{"compound": "Y2NBi", "space_group": "No. 129", "system": "(100) face, film 9.0 angstroms in thickness", "method": "HSEsol", "calculated energy band gap [eV]": 0.69}
{"compound": "Cs2Rb2TeSe", "space_group": "No. 74", "method": "r²SCAN", "calculated energy band gap [eV]": 2.20}
{"compound": "Au6Cu5In", "space_group": "No. 10", "system": "(001) face, film 19.9 angstroms in thickness", "method": "vdW-DF3-opt2", "calculated energy band gap [eV]": 0.00}
{"compound": "MgZr3", "space_group": "No. 69", "method": "HSE", "calculated energy band gap [eV]": 0.00}
{"compound": "HfSSe", "space_group": "P21/m", "method": "MGGAC", "calculated energy band gap [eV]": 1.19}
{"compound": "KLiCu2Cl4", "space_group": "No. 23", "system": "(001) face, film 12.0 angstroms in thickness", "method": "HSE", "calculated energy band gap [eV]": 3.90}
{"compound": "La2NiSn4", "space_group": "Amm2", "system": "(110) surface, 6.4 Å film", "method": "HSE12s", "calculated energy band gap [eV]": 0.00}
{"compound": "In2Al2PSb2As", "space_group": "No. 35", "method": "HSE", "calculated energy band gap [eV]": 0.90}
{"compound": "BaSr2Fe2O6", "space_group": "No. 139", "system": "(101) face, film 7.6 angstroms in thickness", "method": "PBEsol+DMFT", "remark": "not the ground state", "calculated energy band gap [eV]": 2.79}
{"compound": "AgZnVO4", "space_group": "No. 82", "system": "(100) face, film 5.1 angstroms in thickness", "method": "r²SCAN", "calculated energy band gap [eV]": 2.66}
{"compound": "InAl5", "space_group": "No. 123", "system": "(110) face, film 6.3 angstroms in thickness", "method": "r²SCAN+rVV10", "calculated energy band gap [eV]": 0.00}
{"compound": "BiSb3S3Te3", "space_group": "Pm", "system": "sheet, 2 layers", "method": "HSE06+D3", "calculated energy band gap [eV]": 0.82}
{"compound": "Y2MnAsO8", "space_group": "No. 119", "system": "(100) face, film 3.5 angstroms in thickness", "method": "HISS", "calculated energy band gap [eV]": 3.99}
{"compound": "Zr4TiIn3", "space_group": "No. 139", "system": "(100) face, film 4.3 angstroms in thickness", "method": "HSE", "calculated energy band gap [eV]": 0.00}
{"compound": "In3Al2P5", "space_group": "I-4m2", "method": "GW (G₀W₀@PBE)", "calculated energy band gap [eV]": 1.82, "experimental value": "In3Al2P5 (alloy, P63mc): band gap 2.23 eV (nanostructure, 300 K, photoluminescence)"}
{"compound": "TiPtSi2", "space_group": "Pmn21", "system": "(100) surface, 10.0 Å film", "method": "HSE", "calculated energy band gap [eV]": 0.00}
{"compound": "Nb5Pd2", "space_group": "No. 139", "system": "(100) face, film 4.9 angstroms in thickness", "method": "HSE", "calculated energy band gap [eV]": 0.00}
{"compound": "ScTlSe2", "space_group": "R-3m", "method": "GW (G₀W₀@r²SCAN)", "calculated energy band gap [eV]": 1.16}
{"compound": "Hf2PdSi2", "space_group": "No. 71", "method": "HSE", "calculated energy band gap [eV]": 0.00}
{"compound": "RuIn3", "space_group": "No. 136", "system": "(100) face, film 14.0 angstroms in thickness", "method": "HSE", "calculated energy band gap [eV]": 0.00}
{"compound": "LaYFe2CGe2", "space_group": "No. 8", "system": "(010) face, film 8.0 angstroms in thickness", "method": "HSE", "calculated energy band gap [eV]": 0.00}
{"compound": "Hf4Zr4Mo3WIr4", "space_group": "No. 215", "method": "r²SCAN-L", "calculated energy band gap [eV]": 0.00}
{"compound": "WSTe", "space_group": "No. 216", "system": "(001) face, film 5.1 angstroms in thickness", "method": "GGA-PBEsol", "calculated energy band gap [eV]": 0.00}
{"compound": "Fr2NaLiTe2", "space_group": "P-4m2", "method": "r²SCANh", "calculated energy band gap [eV]": 2.78}